Simulation summary

With RPBE, we obtain for terbium manganite (Pnma) (remark: the highest of several in any direction) a LO phonon at Γ of 638 cm⁻¹.
With r2SCAN+rVV10, we obtain for wolframite-type magnesium tungstate (P2/c) a bulk modulus of 155 GPa. Measurements on it find a bulk modulus of 160 GPa (wolframite, powder, high-pressure x-ray diffraction).
With AM05, we obtain for aluminum antimonide a longitudinal speed of sound of 4.69 km/s, a transverse speed of sound of 2.66 km/s and a Debye temperature of 284 K. Measurements on it find a longitudinal speed of sound of 4.91 km/s, a transverse speed of sound of 2.84 km/s and a Debye temperature of 292 K (zincblende, 300 K).
Calculations on Heusler Co<sub>2</sub>MnGe with vdW-DF-cx yield a spin moment of Co of 1.03 μB and a spin moment of Mn of 2.94 μB. In the lab, it shows an ordered moment of 0.93 μB (for Co, XMCD) and an ordered moment of 3.25 μB (for Mn, XMCD).
Calculations on thulium nickel borocarbide (I4/mmm) with HSE06 (remark: 4f moments left out) yield a magnetic moment of 0.07 μB per atom.
Calculations on matlockite-type bismuth oxybromide (r2SCAN+rVV10 optimized structure) with DD-r2SCANH with spin-orbit coupling yield a calculated least direct gap of 3.32 eV. Experimentally, it has a smallest direct gap of 3.0 eV (293 K, optical absorption).
Calculations on calcium metavanadate (C2/m) with LDA yield a calculated least direct gap of 2.78 eV.
Calculations on full-Heusler Co<sub>2</sub>VGa with BLYP yield a formation energy of -0.22 eV per atom. In experiments on Co2VGa (Fm-3m), the formation enthalpy is -113.6 kJ/mol (powder, 298 K, high-temperature direct synthesis calorimetry).
Calculations on PbFeO(BO<sub>3</sub>) (Pnma) with r2SCANh yield a bulk modulus of 74 GPa.
Calculations on benitoite (BaTiSi<sub>3</sub>O<sub>9</sub>) with rev-vdW-DF2 yield a volume of 13.5 Å³ per atom. Experimentally, it has a volume of 13.31 Å³/atom (diffraction).
With PBE0, we obtain for yttrium nickel borocarbide (I4/mmm) a Debye temperature of 534 K. In the lab, YNi2B2C (I4/mmm) shows a Debye temperature of 490 K (calorimetric, specific heat).
With r²SCAN, we obtain for GdCd4O(BO3)3 (Cm) a volume of 12.0 Å³ per atom. Experimentally, it has a volume of 12.04 Å³/atom (293 K, diffraction).